First-principles data

rev-vdW-DF2 gives Hf4SSe7 in Cm (remark: doubtful: it includes the strain energy of another functional's geometry) a heat of formation of -1.43 eV per atom.
r2SCAN gives TaGe in Fm-3m an electronic density of states near the Fermi level (within about 0.2 eV) of 0.573 states/eV per atom.
PBEsol+D3 predicts that Li6MgF8 in Fm-3m (biaxially strained by +2% in the (110) plane) (remark: doubtful) has a hole effective mass (harmonic mean over directions) of 3.089 m_0.
TPSS predicts that YInN2 in R-3m (using the ScInN2 cell parameters) has a computed minimum direct energy gap of 2.836 eV.
LDA gives FeNiSbBr in P3m1 (remark: doubtful: it includes the strain energy of another functional's geometry) a heat of formation of 0.11 eV per atom.
When Ga (Cmce) is measured, the volume is 19.59 Å³/atom (diffraction). r2SCAN gives Ga in Cmce a mean atomic volume of 19.2 A^3/atom.
PBEsol gives ZrGeSiN4 in Pm a mean distance d_avg of the 4 nearest atoms from the Zr site of 2.024 Å.
TPSS gives RbZnCO3F in P-6m2 (using the KZnCO3F cell parameters) a computed minimum direct energy gap of 1.778 eV.